| Compound | Space group | System | Theory | Remark | Magnetic moment per atom [μB/atom] | observed |
|---|---|---|---|---|---|---|
| B2 MnPd | Pm-3m | -1% biaxial strain in the (110) plane | DFT (r2SCAN) | not the ground state | 2.28 | - |
| Co4Ni2Pt3 | C2/m | - | SOGGA11 | - | 1.03 | - |
| L10 NiFe | P4/mmm | +1.5% biaxial strain in the (110) plane | DFT-PBEsol | - | 1.60 | unstrained Fe0.5Ni0.5 (alloy, Fm-3m): saturation moment per atom = 1.65 μB (magnetisation) |
| Ba2OsBiO6 | R-3 | external pressure of 6 GPa | mBEEF | not the ground state | 0.30 | - |
| MnGaGe | P4/nmm | -3.6% biaxial strain in the (100) plane, other dimensions held | HISS | - | 1.27 | unstrained MnGaGe (P4/nmm): saturation moment per atom = 0.5533 μB (4.2 K, saturation magnetization) |
| Cu2MnSnS4 | I-4 | on the lattice of Cu2MgSnS4 | DFT-PBEsol | - | 0.62 | unstrained Cu2MnSnS4 (I-42m): saturation moment per atom = 0.5875 μB (in a saturating field, 1.4 K, vibrating-sample magnetometry) |
| Rh3NiGa2 | P-3m1 | shear strain of +2.25% between the [0001] and [11-20] directions | HISS | - | 0.33 | - |
| TaAgCo4 | F-43m | - | DFT-PBEsol | - | 0.48 | - |
| EuMoCoP2 | I-4m2 | keeping the EuFeCoP2 lattice | DFT-PBEsol | - | 1.39 | - |
| CsErS2 | R-3m | +2.4% biaxial strain in the (0001) plane, other dimensions held | LDA+U | - | 0.75 | - |
| MnAg2AuS4 | I-42m | - | r2SCAN+rVV10 | - | 0.27 | - |
| MnCo2Ga3 | P4/mmm | biaxially strained by -1.2% in the (110) plane | DFT-PBEsol | - | 0.38 | - |
| SmNi2P2 | Fmmm | (001) biaxial strain, ε∥ = +3%, ε⊥ = 0 | MS0 | doubtful: the run may have ended in a false, metastable or unconverged electronic or spin state | 0.15 | - |
| MnPt5 | Cmmm | biaxially strained by -2% in the (010) plane | SCAN+rVV10 | - | 0.86 | - |
| CuSnF6 | P-1 | uniaxial strain ε = -3% along [010] | MN15 | - | 0.12 | - |
| V2CoC | R3m | - | PBEsol+SOC | - | 0.11 | - |
| Ba2CrSbO6 | Fm-3m | biaxially strained by +1.5% in the (111) plane | hybrid DFT (HSE06) | - | 0.30 | - |
| Fe3Ge | Pm-3m | -1% uniaxial strain along [111] | r2SCAN+SOC | - | 1.95 | unstrained Fe3Ge (cubic L1_2 (ε1), Pm-3m): saturation moment per atom = 1.65 μB (0 K) |
| CoNi2Ag | R-3m | - | DFT (r2SCAN) | - | 0.84 | - |
| BaCu3O4 | Cmmm | biaxially strained by +1% in the (010) plane | BEEF-vdW | - | 0.10 | - |
| Co2Ge | Fm-3m | - | DFT-PBEsol | doubtful | 0.16 | - |
| VIr | Pm-3m | - | MS1 | - | 0.84 | - |
| Gd2AsO2 | I4/mmm | - | DFT (r2SCAN) | - | 2.80 | - |
| TiNbO4 | I-4m2 | - | DFT-PBEsol | - | 0.10 | - |